Simulation summary

| crystal | symmetry | system | functional | remark | ω_max(Γ) [1/cm] | experiment |
|---|---|---|---|---|---|---|
| BaMg₂Sb₂ | P-3m1 | - | DFT (PBEsol) | without LO-TO splitting | 237 | - |
| 2H-SnS2 | P-3m1 | at 4.5 GPa | DFT-LDA | without LO-TO splitting | 337 | SnS2 (P-3m1) at ambient pressure: highest zone-centre phonon 339 cm⁻¹ (single crystal, room-temperature far-infrared reflectivity) |
| AlGa₂P₃ | P3m1 | - | DFT (PBEsol) | without LO-TO splitting | 439 | - |
| C | Fd-3m | - | PET-OMAD-S (machine-learned potential) | without LO-TO splitting | 1272 | highest zone-centre phonon 1332.3 cm⁻¹ (diamond, Raman) |
| CNTaZr | P4/mmm | - | DFT (PBEsol) | without LO-TO splitting | 622 | - |
| rock-salt ClLi | - | - | DFT (PBE) | without LO-TO splitting | 168 | ClLi (Fm-3m): highest zone-centre phonon 201 cm⁻¹ (film, far-infrared transmission) |
| In₂Ni | I4/mcm | - | MACE-MPA-0 (machine-learned potential) | without LO-TO splitting | 190 | - |
| L12 Au₃Li | - | - | PET-OMAD-S (machine-learned potential) | without LO-TO splitting | 288 | - |
| In₅Sn | R32 | - | PET-MAD-S 1.6 (machine-learned potential) | without LO-TO splitting | 109 | - |
| CdO | Fm-3m | - | PET-OMAD-S (machine-learned potential) | without LO-TO splitting | 263 | highest zone-centre phonon 262 cm⁻¹ (rocksalt, infrared measurements) |
| half-Heusler PtSnTi | - | - | PET-OMAD-S (machine-learned potential) | without LO-TO splitting | 214 | - |
| C₂K₂Pt | P-3m1 | - | DFT (PBEsol) | without LO-TO splitting | 1795 | highest zone-centre phonon 1840 cm⁻¹ (powder, Raman) |
| B1 BaS | - | (001) biaxial strain, ε = +1.6% | PBE+D3(BJ) | without LO-TO splitting | 162 | unstrained BaS (Fm-3m): highest zone-centre phonon 150 cm⁻¹ (infrared reflection TO mode) |
| Cu₂MoTi | P4mm | - | EAM (force field) | doubtful: it relaxed to a cell whose proportions differ from the given one's by over 8%; without LO-TO splitting | 245 | - |
| BGaP₂ | P3m1 | - | DFT (PBE) | without LO-TO splitting | 703 | - |
| Cu₂LiZn | Fm-3m | - | PET-OMAD-S (machine-learned potential) | without LO-TO splitting | 428 | - |